DFT results

| Crystal | Symmetry | Case | Functional | Calculated lowest direct bandgap [eV] | observed |
|---|---|---|---|---|---|
| TlAlPAs | P3m1, no. 156 | (112̄0) face, 6.2 Å film | optB88-vdW | 1.241 | - |
| MgCdHg3S5 | Imm2 | (100) surface, 8.3 Å film | GGA-PBEsol | 1.137 | - |
| vacancy-ordered double perovskite Cs2TeCl6 | Fm-3m | (111) surface, 12.5 Å film | r²SCAN | 3.158 | - |
| HfZrO₄ (hafnium zirconate) | Pmmn, no. 59 | - | PBE0@PBE | 6.992 | - |
| SnPtS4 | C2/m | sheet, 2 layers | MS2 | 1.540 | - |
| 2H-MoTe2 | P63/mmc | sheet, 3 layers | HSE06@PBE | 1.573 | MoTe2 (P63/mmc): smallest direct gap 1.06 eV (roughly, as the A exciton's energy, at an unstated temperature, by spectroscopic ellipsometry, on exfoliated multilayer flakes) |
| NaGeNO | Pca2₁, no. 29 | - | GGA-PBE | 3.079 | - |
| PbSe | - | (110) film, about 9 Å thick | HSE06@PBE | 1.635 | - |
| Rb₄HCl₃ | P4/mmm, no. 123 | (110) face, 6.5 Å film | HSE06@PBE | 3.977 | - |
| PbSiC₂ | P3m1, no. 156 | (112̄0) face, 5.1 Å film | HSE | 0.943 | - |
| MgSiN₂ (magnesium silicon nitride) | P3m1, no. 156 | (112̄0) face, 4.7 Å film | HSE06@PBE | 2.794 | MgSiN2 (Pna21): smallest direct gap 6.35 eV (film, optical transmittance) |
| Bi₂Te₃ (dibismuth tritelluride) | R3̄m, no. 166 | free-standing 2D crystal, 2 layers | HSE06@PBE | 0.859 | bulk Bi2Te3 (R-3m): smallest direct gap 0.18 eV |
| Hg₃SeTe₂ | I4̄m2, no. 119 | (100) face, 4.5 Å film | GGA-PBE | 1.049 | - |
| MgCdZnTe₃ | P3m1, no. 156 | - | HSE06@PBE | 1.614 | - |
| rhombohedral dibismuth triselenide | - | free-standing 2D crystal, 2 layers | PBE0@PBE | 1.382 | Bi2Se3 (tetradymite-type, 6 quintuple layers, R-3m): optical gap 0.5 eV (few layers, film, 6 layers, optical absorption) |
| titanium(IV) oxide(B) | C2/m, no. 12 | (110) face, 10.7 Å film | GGA-PBE | 2.829 | bulk TiO2 (anatase, I41/amd): smallest direct gap 3.5 eV |